Computed values

Crystal  Space group  System  Theory  Mean atomic volume [Å^3/atom]  measured
Ga6P2AsSb3  P3m1, trigonal  -  HISS+SOC  24.4  -
Pt-Pd-Mg-Cd compound Pt4Pd4MgCd  C2/m, monoclinic  -  PET-OMat-S (machine-learned potential)  15.9  -
ZnSi  Pnma  -  PBEsol  16.1  -
Al3CuNi2  Imma  -  HISS  14.0  -
Sc3Si (scandium silicide)  Pm-3m, cubic  -  SevenNet-0 (machine-learned potential)  20.2  -
WV2TaC4 (tungsten vanadium tantalum carbide)  Pmm2, orthorhombic  -  PBEsol  9.7  -
LaCO3F  P-62m  -  r²SCAN  12.5  -
AlPt  P4/mmm  -  AM05  14.3  -
K2CaCdSb2 (potassium calcium cadmium antimonide)  P-4m2, tetragonal  -  SCAN+rVV10  34.0  -
MnScAlS2Se2  P1, triclinic  -  HSE06  26.2  -
La2AuO2  I4/mmm  -  r2SCAN+rVV10  20.9  -
Cd3Sn2S3Se2  R3m, rhombohedral  P = 2 GPa  N12  21.9  -
Pd-Au-Zn compound PdAu2Zn2  R-3m, rhombohedral  -  HSE06  15.6  -
rock-salt InAs  Fm-3m  -2% biaxial strain in the (001) plane  HSE06  22.2  unstrained InAs (F-43m): volume = 27.79 Å³/atom (diffraction)
Ni-Al compound NiAl2  Fm-3m, cubic  -  HISS  14.8  -
PbSiO4  Cmmm  -  N12  10.6  -
Na-Sn compound Na5Sn2  R-3m, rhombohedral  -  optB86b-vdW  26.8  -
YP2 (yttrium phosphide)  P6/mmm, hexagonal  -  HSE06  18.5  -
Cd2SnO4  Pbam  -2.4% biaxial strain in the (100) plane  r2SCAN+SOC  12.3  unstrained Cd2SnO4 (Pbam): volume = 12.51 Å³/atom (diffraction)
Ba4CaTe5 (barium calcium telluride)  R-3m, rhombohedral  -  PET-OMat-S (machine-learned potential)  42.0  -
BaPtP (barium platinum phosphide)  P-6m2, hexagonal  -  WC  23.8  -
Ti-Ta-Cr-Mo compound Ti4Ta4CrMo  P-1, triclinic  -  HSE12s  16.7  -
YInTe2 (yttrium indium telluride)  Amm2, orthorhombic  -  LDA  27.0  -
Ag-Al compound Ag8Al  I4/mmm, tetragonal  under biaxial strain of -1.5% in the (110) plane  GFN1-xTB (tight binding)  18.4  -